DFT results

Crystal & Symmetry & Method & Result & experiment \\
\hline
LiCuTe & F-43m & HSE06 & calculated Eg (direct) 2.25 eV & - \\
K₂LiCuTe₂ & P-4m2 & HSE06 & calculated Eg (direct) 2.23 eV & - \\
manganous iodide & Pnnm & r²SCAN+U+rVV10 & calculated Eg (direct) 2.82 eV & MnI2 (P-3m1): band gap 4.4 eV (film, 1 layer, scanning tunnelling microscopy and spectroscopy) \\
NbSe₂Cl₂ & C2/m & HSE06 & calculated Eg (direct) 1.36 eV & - \\
La₄N₂Se₃ & C2/c & HSE06 & calculated Eg (direct) 2.43 eV & - \\
KNaCdTe2 & P3m1 & HSE06 & calculated Eg (direct) 1.41 eV & - \\
AlWO₄ & P-1 & HSE06 & calculated Eg (direct) 1.98 eV; theoretical density 7.78 g/cm³; decomposition energy ΔEd (compound minus competing phases) 52 meV atom⁻¹ & AlWO4 (C2/m): density 7.69 g/cm³ (single crystal) \\
CuGa₃P₂Se₂ & P-4m2 & HSE06 & calculated Eg (direct) 1.57 eV & - \\
Na₂Pt₃S₄ & Fmmm & HSE06 & calculated Eg (direct) 1.66 eV & - \\
Mg₂NiCo₂O₅ & Immm & r²SCAN+U & calculated Eg (direct) 3.07 eV & - \\
LiBaSF & Cmcm & HSE06 & calculated Eg (direct) 3.53 eV; theoretical density 4.17 g/cm³; decomposition energy ΔEd (compound minus competing phases) 77 meV atom⁻¹ & - \\
magnesium diiodide & Fd-3m & HSE06 & calculated Eg (direct) 4.22 eV & - \\